Simulation summary

formula	space group	case	observed	method	result
Sr2MoO4 (strontium molybdenum oxide)	Immm	-	-	r2SCAN+U	crystallographic density D_x 5.56 g/cc; decomposition energy ΔE_d (compound minus competing phases) 9 meV/atom; Fermi-level density of states 0.10 per eV per atom
KNiCrF6 (potassium nickel chromium fluoride)	Imma	-	-	r2SCAN+U	crystallographic density D_x 3.31 g/cc; decomposition energy ΔE_d (compound minus competing phases) 17 meV/atom
Ba2Sr2P2Te	R-3m	-	-	r2SCAN+rVV10	net spin moment 0.00 μ_B/atom
Li2PbO3 (lithium lead oxide)	C2/c	-	-	r2SCAN meta-GGA	mass loss as O2 in the first decomposition step 3.0 %
Pb2Bi4Sb2Te11	R3m	-	-	r2SCAN meta-GGA	formation energy from the elements -0.28 eV/atom
FeF3 (iron fluoride)	C2	-	FeF3 (R-3c): volume 12.98 Å³/atom (diffraction)	r2SCAN+U	cell volume per atom 14.1 Å³/atom
UPt2GaSi (uranium platinum gallium silicide)	P4/nmm	-	-	r2SCAN meta-GGA	maximum local magnetic moment 2.43 Bohr magnetons; saturation magnetization 0.00 T; abs((N_↑ − N_↓)/(N_↑ + N_↓)) at E_F 0.0 %; ferromagnetic stabilization energy relative to the lowest competing magnetic order -16.5 meV per magnetic atom
RbSrI3 (rubidium strontium iodide)	R3c	-	-	vdW-DF3-opt2	crystallographic density D_x 3.83 g/cc; decomposition energy ΔE_d (compound minus competing phases) 47 meV/atom
Si	P21/m	-	Si (diamond, Fd-3m): bulk modulus 99 GPa	r2SCAN meta-GGA	incompressibility 89 GPa
AgVF6 (silver vanadium fluoride)	R-3	element: Li	-	r2SCAN+U	computed energy gap E_g of the lithium-filled host 1.23 eV
Ce-Pt-Al compound CePtAl	Pnma	-	-	r2SCAN meta-GGA	maximum local magnetic moment 0.93 Bohr magnetons; saturation magnetization 0.21 T; abs((N_↑ − N_↓)/(N_↑ + N_↓)) at E_F 64 %; ferromagnetic stabilization energy relative to the lowest competing magnetic order 4 meV per magnetic atom
CeCr2Si2C	P4/mmm	-	-	DFT (PBE)	crystallographic density D_x 6.21 g/cc; decomposition energy ΔE_d (compound minus competing phases) -80 meV/atom; E_coh per atom 5.42 eV/atom; Fermi-level density of states 0.86 per eV per atom
YMn2Si2 (yttrium manganese silicide)	I4/mmm	-	density 5.18 g/cm³ (ThCr2Si2 type, powder, 293 K, from lattice constants, neutron diffraction)	r2SCAN meta-GGA	crystallographic density D_x 5.36 g/cc; E_coh per atom 4.61 eV/atom; Fermi-level density of states 0.377 per eV per atom
MgTeO3	P63mc	-	-	DFT (PBE)	cell volume per atom 15.4 Å³/atom
CoFeTi2O6 (cobalt iron titanium oxide)	R3	-	-	DFT (PBE)	net spin moment 0.00 μ_B/atom
Ra2LaBiO6	P-3m1	-	-	r2SCANh	formation energy from the elements -2.27 eV/atom
V4AlC3 MAX phase	-	-	density 5.16 g/cm³ (theoretical density from lattice parameters)	r2SCAN meta-GGA	crystallographic density D_x 5.33 g/cc; decomposition energy ΔE_d (compound minus competing phases) 13 meV/atom; E_coh per atom 6.25 eV/atom; Fermi-level density of states 0.39 per eV per atom
BaMgGe (barium magnesium germanide)	P4/nmm	-	volume 28.42 Å³/atom (diffraction)	DFT (PBE)	cell volume per atom 29.2 Å³/atom
LiCr2Te4 (lithium chromium telluride)	Fd-3m	-	-	DFT (PBE)	formation energy from the elements -0.36 eV/atom
Tl2InBr3 (thallium indium bromide)	Cmcm	-	-	an optimally tuned hybrid (PBE-based)	tuned percentage of short-range HF exchange 37.7 %; WF spread Ω for the orbital used to tune the hybrid 2.45 Å²
AgFe5O8 (silver iron oxide)	R-3m	-	-	r2SCAN+U	formation energy from the elements -1.42 eV/atom
Cu2MnO5 (copper manganese oxide)	Cc	-	-	r2SCAN+U	cell volume per atom 9.5 Å³/atom
BaZr2N2Se2	Immm	-	-	r2SCAN meta-GGA	crystallographic density D_x 5.62 g/cc; E_coh per atom 6.00 eV/atom
KAuSe2 (potassium gold selenide)	P2/m	-	-	r2SCAN meta-GGA	formation energy from the elements -0.66 eV/atom
Ba-Au-In compound BaAu2In	Cmcm	-	-	DFT (PBE)	computed bandgap energy 0.00 eV
BaYbP2O6	P312	-	-	r2SCAN+rVV10	cell volume per atom 15.9 Å³/atom
SrScF5 (strontium scandium fluoride)	Cmcm	-	-	r2SCAN+rVV10	formation energy from the elements -4.22 eV/atom
NiInGaS4	P3m1	-	-	r2SCAN, by a search for non-collinear orders	net magnetisation with non-collinear spins allowed 0.00 μB per formula unit
Mn4Pd6Hg5B4 (manganese palladium mercury boride)	Immm	-	-	r2SCAN meta-GGA	cell volume per atom 13.7 Å³/atom
La3O4I	P4/mmm	-	-	r2SCAN+rVV10	net spin moment 0.00 μ_B/atom
Te3SeO8	P-1	-	-	r2SCAN meta-GGA	r2SCAN electronic dielectric constant 4.68
Na3MnF6 (sodium manganese fluoride)	P21/c	-	-	r2SCAN+U	formation energy from the elements -2.95 eV/atom